{"compound": "Y4Sc2C3", "space_group": "C2/m, no. 12", "method": "HSE", "calculated band gap Eg [eV]": 0.00}
{"compound": "V4NiGaC2", "space_group": "P-6m2, no. 187", "method": "vdW-DF-cx", "calculated band gap Eg [eV]": 0.00}
{"compound": "Ba2SnGeO6", "space_group": "P2_1, no. 4", "method": "DD-RSH-CAM", "calculated band gap Eg [eV]": 6.39}
{"compound": "BeCdO2", "space_group": "I-42d, no. 122", "system": "at 6 gigapascals", "method": "GW (G0W0@r²SCAN)", "calculated band gap Eg [eV]": 3.26}
{"compound": "RhAsSe", "space_group": "P2_13, no. 198", "system": "at 10 gigapascals", "method": "HSE", "calculated band gap Eg [eV]": 1.68}
{"compound": "ZrZn2", "space_group": "P63/mmc", "method": "WC", "calculated band gap Eg [eV]": 0.00, "expt.": "ZrZn2 (Fd-3m): band gap = 0 eV (a metal, no gap)"}
{"compound": "TaAu3", "space_group": "P4/mmm, no. 123", "method": "r²SCAN+rVV10", "calculated band gap Eg [eV]": 0.00}
{"compound": "CrFe4Co", "space_group": "F-43m, no. 216", "method": "r²SCAN", "calculated band gap Eg [eV]": 0.00}
{"compound": "Gd2Si2O7", "space_group": "C2/m", "system": "+0.75% biaxial strain in the (100) plane", "method": "r²SCAN+SOC", "calculated band gap Eg [eV]": 4.77}
{"compound": "VInSbF6", "space_group": "P3, no. 143", "system": "biaxially strained by +1% in the (0001) plane", "method": "HSE12s", "calculated band gap Eg [eV]": 3.02}
{"compound": "AgZnAsSe4", "space_group": "I-4, no. 82", "method": "DD-RSH-CAM", "calculated band gap Eg [eV]": 1.85}
{"compound": "NaSrInF6", "space_group": "P312, no. 149", "system": "at 10 gigapascals", "method": "LDA", "calculated band gap Eg [eV]": 5.61}
{"compound": "GaBNP", "space_group": "P3m1, no. 156", "system": "biaxially strained by -4.5% in the (10-10) plane", "method": "TASK", "calculated band gap Eg [eV]": 0.85}
{"compound": "MgSiSe3", "space_group": "R-3, no. 148", "method": "BLYP", "calculated band gap Eg [eV]": 0.27}
{"compound": "Mo4RuAlN2", "space_group": "P-6m2", "system": "on the lattice of Ti4RuAlN2", "method": "HSE", "calculated band gap Eg [eV]": 0.00}
{"compound": "Ta2MoRh", "space_group": "P4/mmm, no. 123", "method": "HSE", "calculated band gap Eg [eV]": 0.00}